We ran r²SCAN+SOC on Cu2MgSiSeTe3 [No. 8] (remark: doubtful: it includes the strain energy of another functional's geometry) and found that its heat of formation is -0.40 eV atom⁻¹.
When InSbSe3 [No. 36] is calculated with MACE-MPA-0+D3(BJ) (machine-learned potential), the V/N is 26.3 Å³/atom.
When CaRu2GeAs [No. 107] ((100) biaxial strain, ε = -0.5%) is calculated with optB88-vdW, the V/N is 18.4 Å³/atom.
When Ga3Al2AsSb4 [No. 44] is calculated with r²SCAN+D4 (remark: doubtful), the electron effective mass is 0.06 m_e.
When intermetallic HfNi4Au [No. 216] is calculated with PET-OMat-S (machine-learned potential), the V/N is 13.1 Å³/atom.
We ran HISS on PbSnTe2 (lead tin telluride) [No. 160] (+1.2% [1-100] uniaxial strain) (remark: without LO-TO splitting) and found that its highest-frequency Γ mode without LO–TO splitting is 145 cm-1. Experiment gives unstrained Pb0.5Sn0.5Te (alloy, cubic rocksalt, Fm-3m) a highest zone-centre phonon of 41.13 cm⁻¹ (300 K, inelastic neutron scattering).
We ran SevenNet-0 (machine-learned potential) on ordered GaP0.8Sb0.2 [No. 160] and found that its lowest zone-center optical phonon frequency (negative if imaginary) is 35.68 cm-1.
When intermetallic MnFe2Ru [No. 139] is calculated with DFT-PBEsol, the bulk modulus B is 319 GPa.